Simulation summary

At the DFT (PBEsol) level, TiTa$_{2}$NbC$_{4}$ (Cm, #8) (+3% (010) biaxial strain, out-of-plane dimension fixed) shows a density of states within about 0.2 eV of the Fermi level of 0.334 states/eV per atom, an energy relative to the unstrained cell of 42.54 meV/atom and a mean in-plane stress, positive in tension of 20.25 GPa.

According to DFT (PBEsol), β-NiAl has a density of states within about 0.2 eV of the Fermi level of 0.411 states/eV per atom, a mean Fermi velocity of 7.399 10⁵ m/s, a shear modulus (Hill average) of 79.04 GPa, a Young's modulus (Hill average) of 205.8 GPa, an elastic constant C11 of 223.8 GPa and an elastic constant C12 of 147.3 GPa. Experiment gives NiAl (Pm-3m) a shear modulus of 71.5 GPa (B2, 298 K), a Young's modulus of 206 GPa (B2), a C11 of 204.6 GPa (single crystal) and a C12 of 137 GPa.

According to r2SCAN meta-GGA, B$_{3}$AlN$_{2}$As$_{2}$ (P3m1, #156) (lattice fixed to that of B$_{3}$AlN$_{2}$P$_{2}$) has a density of states within about 0.2 eV of the Fermi level of 0.016 states/eV per atom.

According to DFT-LDA, BaMoS3 (P63/mmc) has a density of states within about 0.2 eV of the Fermi level of 0.501 states/eV per atom, a spin polarisation near the Fermi level of 53.06 % and a largest spin moment on one atom of 1.011 μB.

According to RPBE, GeInSbSe4 (I-4m2) has a density of states within about 0.2 eV of the Fermi level of 0.206 states/eV per atom.

According to DFT (PBEsol), Mo$_{3}$Fe$_{3}$AlGe (Pm, #6) (+2.4% (010) biaxial strain, out-of-plane dimension fixed) has a density of states within about 0.2 eV of the Fermi level of 0.742 states/eV per atom, a spin polarisation near the Fermi level of -6.47 % and a largest spin moment on one atom of 2.285 μB.

At the DFT (PBE) level, zinc-blende GaBi shows a density of states within about 0.2 eV of the Fermi level of 0.126 states/eV per atom.

According to r2SCAN meta-GGA, Zr5C3Si2 (R-3m) (remark: doubtful: the average over energy may be far from the value at the Fermi level itself, and can even change the other way) has a density of states within about 0.2 eV of the Fermi level of 0.306 states/eV per atom.